First-principles data

Rh5GaAs (space group P4/mmm) was studied in r2SCAN meta-GGA, where its volume equals 15 Å³ per atom.
Within GFN1-xTB (tight binding), Ga4AlInN6 (space group Cmmm) (+1.6% uniaxial strain along [001]) is found to have a volume of 12 Å³ per atom.
Rb2MnF4 (space group I4/mmm) was studied in r2SCAN meta-GGA, where its volume equals 18 Å³ per atom.
Within PET-MAD-S 1.6 (machine-learned potential), HgZn2CdTe4 (space group I-4) is found to have a volume of 32 Å³ per atom.
Within PET-OMat-S (machine-learned potential), Ni3PtFe2 (space group P4/mmm) is found to have a volume of 12 Å³ per atom.
orthorhombic tridymite (silica) (space group C2221) (ε_biax = +2.4% in the (010) plane) was studied in TM, where its volume equals 15 Å³ per atom. As measured, unstrained SiO2 (C2221) has a volume of 15.08 Å³/atom (diffraction).
Within DFT-LDA, CuIrTi2Hf2 (space group P4/mmm) is found to have a volume of 16 Å³ per atom.
In2Hf3 (space group R-3m) (external pressure of 2 GPa) was studied in DFT (PBEsol), where its volume equals 21 Å³ per atom.
GaBAs2 (space group R3m) was studied in MACE-MPA-0 (machine-learned potential), where its volume equals 19 Å³ per atom.
Ge4SeTe3 (space group Cm) was studied in DFT (PBEsol), where its volume equals 25 Å³ per atom.
Within rVV10, C4H6N4O3Se2 (space group P-1) (at 3 GPa) is found to have a volume of 10 Å³ per atom.
Within DFT (PBEsol), ScSe2 (space group Pmmn) is found to have a volume of 20 Å³ per atom.